First-principles data

Calculations on LaRb₂Cl₅ in No. 62 with Boltzmann equation in r²SCAN yield a proportion of κL due to wave-like phonon tunnelling at 300 K (Boltzmann equation, r2SCAN) of 33.91 %, a ratio of maximum to minimum directional lattice thermal conductivity at 300 K from the Boltzmann transport equation with the r2SCAN functional of 1.53, a smallest principal value of the lattice thermal conductivity tensor at 300 K from the Boltzmann transport equation with r²SCAN of 0.46 W/(m K), a mean relative phonon linewidth at 300 K (r2SCAN) of 6.0 % and a lattice thermal conductivity (κxx + κyy + κzz)/3 at 300 K in r2SCAN of 0.552 W/(m K).
Calculations on LiGe₃SbTe₅ in No. 160 with Boltzmann equation in r²SCAN+rVV10 yield a proportion of κL due to wave-like phonon tunnelling at 300 K (Boltzmann equation, r2SCAN) of 24.12 %, a ratio of maximum to minimum directional lattice thermal conductivity at 300 K from the Boltzmann transport equation with the r2SCAN functional of 2.62, a smallest principal value of the lattice thermal conductivity tensor at 300 K from the Boltzmann transport equation with r²SCAN of 0.48 W/(m K), an average frequency-normalised phonon linewidth at 300 K (Boltzmann transport, r2SCAN) of 6.00 % and an orientation-averaged phonon thermal conductivity at 300 K from r²SCAN Boltzmann transport calculations of 1.00 W/(m K).
Calculations on Zn2SeS in P-4m2 with Boltzmann equation in r²SCAN yield a proportion of κL due to wave-like phonon tunnelling at 300 K (Boltzmann equation, r2SCAN) of 0.40 %, a ratio of maximum to minimum directional lattice thermal conductivity at 300 K from the Boltzmann transport equation with the r2SCAN functional of 1.13, a smallest principal value of the lattice thermal conductivity tensor at 300 K from the Boltzmann transport equation with r²SCAN of 17.62 W/(m K), an average frequency-normalised phonon linewidth at 300 K (Boltzmann transport, r2SCAN) of 1.36 % and a lattice thermal conductivity (κxx + κyy + κzz)/3 at 300 K in r2SCAN of 19.2 W/(m K).
Calculations on PtSe in No. 131 with Boltzmann equation in r²SCAN yield a proportion of κL due to wave-like phonon tunnelling at 300 K (Boltzmann equation, r2SCAN) of 0.20 %, a ratio of maximum to minimum directional lattice thermal conductivity at 300 K from the Boltzmann transport equation with the r2SCAN functional of 1.15, a smallest principal value of the lattice thermal conductivity tensor at 300 K from the Boltzmann transport equation with r²SCAN of 34.49 W/(m K), an average frequency-normalised phonon linewidth at 300 K (Boltzmann transport, r2SCAN) of 0.34 % and a lattice thermal conductivity (κxx + κyy + κzz)/3 at 300 K in r2SCAN of 37.9 W/(m K).
Calculations on ScYSrTe₄ in No. 10 with Boltzmann equation in r²SCAN yield a proportion of κL due to wave-like phonon tunnelling at 300 K (Boltzmann equation, r2SCAN) of 3.88 %, a ratio of maximum to minimum directional lattice thermal conductivity at 300 K from the Boltzmann transport equation with the r2SCAN functional of 1.95, a smallest principal value of the lattice thermal conductivity tensor at 300 K from the Boltzmann transport equation with r²SCAN of 1.70 W/(m K), an average frequency-normalised phonon linewidth at 300 K (Boltzmann transport, r2SCAN) of 1.73 % and a lattice thermal conductivity (κxx + κyy + κzz)/3 at 300 K in r2SCAN of 2.72 W/(m K).
Calculations on Mg₅Te₄S in No. 119 with Boltzmann equation in r²SCAN+rVV10 yield a proportion of κL due to wave-like phonon tunnelling at 300 K (Boltzmann equation, r2SCAN) of 1.29 %, a ratio of maximum to minimum directional lattice thermal conductivity at 300 K from the Boltzmann transport equation with the r2SCAN functional of 1.54, a smallest principal value of the lattice thermal conductivity tensor at 300 K from the Boltzmann transport equation with r²SCAN of 5.59 W/(m K), an average frequency-normalised phonon linewidth at 300 K (Boltzmann transport, r2SCAN) of 0.91 % and an isotropically averaged lattice contribution to the thermal conductivity at 300 K (vdW-corrected r2SCAN) of 7.62 W/(m K).
With Boltzmann equation in r²SCAN, we obtain for FeCd₂SbO₆ in No. 146 a proportion of κL due to wave-like phonon tunnelling at 300 K (Boltzmann equation, r2SCAN) of 4.28 % and an average frequency-normalised phonon linewidth at 300 K (Boltzmann transport, r2SCAN) of 2.28 %.
With Boltzmann equation in r²SCAN, we obtain for CaScO₄B in No. 62 a proportion of κL due to wave-like phonon tunnelling at 300 K (Boltzmann equation, r2SCAN) of 21.73 %, a ratio of maximum to minimum directional lattice thermal conductivity at 300 K from the Boltzmann transport equation with the r2SCAN functional of 1.68, a smallest principal value of the lattice thermal conductivity tensor at 300 K from the Boltzmann transport equation with r²SCAN of 2.53 W/(m K), an average frequency-normalised phonon linewidth at 300 K (Boltzmann transport, r2SCAN) of 5.13 % and a lattice thermal conductivity (κxx + κyy + κzz)/3 at 300 K in r2SCAN of 3.19 W/(m K).
Calculations on InGaSe3 in P61 with Boltzmann equation in r²SCAN yield a proportion of κL due to wave-like phonon tunnelling at 300 K (Boltzmann equation, r2SCAN) of 9.00 %, a maximum-to-minimum directional phonon thermal conductivity ratio at 300 K from the r²SCAN functional of 1.22, a lowest directional κL at 300 K (r2SCAN) of 1.73 W/(m K), a mean relative phonon linewidth at 300 K (r2SCAN) of 2.0 % and an orientation-averaged phonon thermal conductivity at 300 K from r²SCAN Boltzmann transport calculations of 1.86 W/(m K).
With Boltzmann equation in r²SCAN, we obtain for ZnCdSe₂ in No. 115 a proportion of κL due to wave-like phonon tunnelling at 300 K (Boltzmann equation, r2SCAN) of 1.32 %, a ratio of maximum to minimum directional lattice thermal conductivity at 300 K from the Boltzmann transport equation with the r2SCAN functional of 1.13, a smallest principal value of the lattice thermal conductivity tensor at 300 K from the Boltzmann transport equation with r²SCAN of 6.50 W/(m K), an average frequency-normalised phonon linewidth at 300 K (Boltzmann transport, r2SCAN) of 1.83 %, an orientation-averaged phonon thermal conductivity at 300 K from r²SCAN Boltzmann transport calculations of 7.05 W/(m K) and an isotropically averaged lattice contribution to the thermal conductivity for a crystallite size of 20 nm at 300 K (DFT, r2SCAN) of 1.96 W/(m K).
With Boltzmann equation in r²SCAN+rVV10, we obtain for ZnAl2Se2S2 in C2 a proportion of κL due to wave-like phonon tunnelling at 300 K (Boltzmann equation, r2SCAN) of 0.00 %, a ratio of maximum to minimum directional lattice thermal conductivity at 300 K from the Boltzmann transport equation with the r2SCAN functional of 1.25, a smallest principal value of the lattice thermal conductivity tensor at 300 K from the Boltzmann transport equation with r²SCAN of 9.64 W/(m K), an average frequency-normalised phonon linewidth at 300 K (Boltzmann transport, r2SCAN) of 0.80 % and an orientation-averaged phonon thermal conductivity at 300 K from r²SCAN Boltzmann transport calculations of 10.83 W/(m K).
As measured, ZnSnP2 (I-42d) has a thermal conductivity of 4.2 W/(m K) (polycrystal, 300 K, flash thermal diffusivity). Calculations on chalcopyrite ZnSnP2 in I-42d with Boltzmann equation in r²SCAN+rVV10 yield a proportion of κL due to wave-like phonon tunnelling at 300 K (Boltzmann equation, r2SCAN) of 0.00 %, a ratio of maximum to minimum directional lattice thermal conductivity at 300 K from the Boltzmann transport equation with the r2SCAN functional of 1.03, a smallest principal value of the lattice thermal conductivity tensor at 300 K from the Boltzmann transport equation with r²SCAN of 39.99 W/(m K), an average frequency-normalised phonon linewidth at 300 K (Boltzmann transport, r2SCAN) of 0.30 % and an isotropically averaged lattice contribution to the thermal conductivity at 300 K (vdW-corrected r2SCAN) of 40.4 W/(m K).
With Boltzmann equation in r²SCAN+D4, we obtain for SiTe in No. 36 a proportion of κL due to wave-like phonon tunnelling at 300 K (Boltzmann equation, r2SCAN) of 0.24 %, an isotropically averaged lattice contribution to the thermal conductivity at 300 K (vdW-corrected r2SCAN) of 9.7 W/(m K), an average frequency-normalised phonon linewidth at 300 K (Boltzmann transport, r2SCAN) of 0.79 %, a smallest principal value of the lattice thermal conductivity tensor at 300 K from the Boltzmann transport equation with r²SCAN of 1.34 W/(m K) and a ratio of maximum to minimum directional lattice thermal conductivity at 300 K from the Boltzmann transport equation with the r2SCAN functional of 10.59.
With Boltzmann equation in r²SCAN, we obtain for Zn₂Si₂SbAs₃ in No. 5 a proportion of κL due to wave-like phonon tunnelling at 300 K (Boltzmann equation, r2SCAN) of 0.42 %, a ratio of maximum to minimum directional lattice thermal conductivity at 300 K from the Boltzmann transport equation with the r2SCAN functional of 1.11, a smallest principal value of the lattice thermal conductivity tensor at 300 K from the Boltzmann transport equation with r²SCAN of 15.77 W/(m K), an average frequency-normalised phonon linewidth at 300 K (Boltzmann transport, r2SCAN) of 0.53 % and an orientation-averaged phonon thermal conductivity at 300 K from r²SCAN Boltzmann transport calculations of 16.52 W/(m K).
Calculations on wurtzite-stannite CdCu₂SiSe₄ with Boltzmann equation in r²SCAN+rVV10 yield a proportion of κL due to wave-like phonon tunnelling at 300 K (Boltzmann equation, r2SCAN) of 4.30 %, a ratio of maximum to minimum directional lattice thermal conductivity at 300 K from the Boltzmann transport equation with the r2SCAN functional of 1.47, a smallest principal value of the lattice thermal conductivity tensor at 300 K from the Boltzmann transport equation with r²SCAN of 2.16 W/(m K), an average frequency-normalised phonon linewidth at 300 K (Boltzmann transport, r2SCAN) of 3.16 % and an orientation-averaged phonon thermal conductivity at 300 K from r²SCAN Boltzmann transport calculations of 2.78 W/(m K).
Calculations on BeCdSn2Sb4 in I-42m with Boltzmann equation in r²SCAN+rVV10 yield a proportion of κL due to wave-like phonon tunnelling at 300 K (Boltzmann equation, r2SCAN) of 0.52 % and a r2SCAN+vdW average phonon linewidth-to-frequency ratio at 300 K of 0.9 %.
Calculations on Al₂Se₃ in No. 9 with Boltzmann equation in r²SCAN yield a proportion of κL due to wave-like phonon tunnelling at 300 K (Boltzmann equation, r2SCAN) of 1.59 %, a maximum-to-minimum directional phonon thermal conductivity ratio at 300 K from the r²SCAN functional of 1.67, a lowest directional κL at 300 K (r2SCAN) of 4.18 W/(m K), a mean relative phonon linewidth at 300 K (r2SCAN) of 0.9 % and an orientation-averaged phonon thermal conductivity at 300 K from r²SCAN Boltzmann transport calculations of 5.19 W/(m K).
With Boltzmann equation in r²SCAN+rVV10, we obtain for Sb₂TeI in No. 166 a proportion of κL due to wave-like phonon tunnelling at 300 K (Boltzmann equation, r2SCAN) of 3.21 %, a ratio of maximum to minimum directional lattice thermal conductivity at 300 K from the Boltzmann transport equation with the r2SCAN functional of 9.55, a smallest principal value of the lattice thermal conductivity tensor at 300 K from the Boltzmann transport equation with r²SCAN of 0.35 W/(m K), an average frequency-normalised phonon linewidth at 300 K (Boltzmann transport, r2SCAN) of 1.72 % and an isotropically averaged lattice contribution to the thermal conductivity at 300 K (vdW-corrected r2SCAN) of 2.4 W/(m K).
With Boltzmann equation in r²SCAN+rVV10, we obtain for Ga4Se3S in P63mc a proportion of κL due to wave-like phonon tunnelling at 300 K (Boltzmann equation, r2SCAN) of 0.00 %, a ratio of maximum to minimum directional lattice thermal conductivity at 300 K from the Boltzmann transport equation with the r2SCAN functional of 26.83, a smallest principal value of the lattice thermal conductivity tensor at 300 K from the Boltzmann transport equation with r²SCAN of 0.94 W/(m K), an average frequency-normalised phonon linewidth at 300 K (Boltzmann transport, r2SCAN) of 0.70 % and an orientation-averaged phonon thermal conductivity at 300 K from r²SCAN Boltzmann transport calculations of 17.11 W/(m K).
Calculations on InY₃O₆ in No. 58 with Boltzmann equation in r²SCAN yield a proportion of κL due to wave-like phonon tunnelling at 300 K (Boltzmann equation, r2SCAN) of 18.37 %, a ratio of maximum to minimum directional lattice thermal conductivity at 300 K from the Boltzmann transport equation with the r2SCAN functional of 3.64, a lowest directional κL at 300 K (r2SCAN) of 1.99 W/(m K), an average frequency-normalised phonon linewidth at 300 K (Boltzmann transport, r2SCAN) of 2.60 % and an orientation-averaged phonon thermal conductivity at 300 K from r²SCAN Boltzmann transport calculations of 3.86 W/(m K).
With Boltzmann equation in r²SCAN, we obtain for karrooite (Ti₂MgO₅) a proportion of κL due to wave-like phonon tunnelling at 300 K (Boltzmann equation, r2SCAN) of 7.20 %, a ratio of maximum to minimum directional lattice thermal conductivity at 300 K from the Boltzmann transport equation with the r2SCAN functional of 1.18, a smallest principal value of the lattice thermal conductivity tensor at 300 K from the Boltzmann transport equation with r²SCAN of 9.21 W/(m K), an average frequency-normalised phonon linewidth at 300 K (Boltzmann transport, r2SCAN) of 2.88 %, an orientation-averaged phonon thermal conductivity at 300 K from r²SCAN Boltzmann transport calculations of 9.89 W/(m K) and an isotropically averaged lattice contribution to the thermal conductivity for a crystallite size of 20 nm at 300 K (DFT, r2SCAN) of 3.81 W/(m K).
With Boltzmann equation in r²SCAN, we obtain for Al₆C₃N₂ in No. 166 a proportion of κL due to wave-like phonon tunnelling at 300 K (Boltzmann equation, r2SCAN) of 0.89 % and a mean relative phonon linewidth at 300 K (r2SCAN) of 0.7 %.
In the lab, ZrSrO3 (Pnma) shows a thermal conductivity of 0.0226 W/(cm K) (ceramic, 298.2 K, 88% dense). Calculations on orthorhombic perovskite ZrSrO₃ in No. 62 with Boltzmann equation in r²SCAN yield a proportion of κL due to wave-like phonon tunnelling at 300 K (Boltzmann equation, r2SCAN) of 15.52 %, a ratio of maximum to minimum directional lattice thermal conductivity at 300 K from the Boltzmann transport equation with the r2SCAN functional of 1.06, a smallest principal value of the lattice thermal conductivity tensor at 300 K from the Boltzmann transport equation with r²SCAN of 3.67 W/(m K), a mean relative phonon linewidth at 300 K (r2SCAN) of 3.2 % and an orientation-averaged phonon thermal conductivity at 300 K from r²SCAN Boltzmann transport calculations of 3.76 W/(m K).
Calculations on zircon VScO₄ with Boltzmann equation in r²SCAN yield a proportion of κL due to wave-like phonon tunnelling at 300 K (Boltzmann equation, r2SCAN) of 19.40 %, a ratio of maximum to minimum directional lattice thermal conductivity at 300 K from the Boltzmann transport equation with the r2SCAN functional of 1.04, a smallest principal value of the lattice thermal conductivity tensor at 300 K from the Boltzmann transport equation with r²SCAN of 3.79 W/(m K), an average frequency-normalised phonon linewidth at 300 K (Boltzmann transport, r2SCAN) of 3.95 % and an orientation-averaged phonon thermal conductivity at 300 K from r²SCAN Boltzmann transport calculations of 3.90 W/(m K).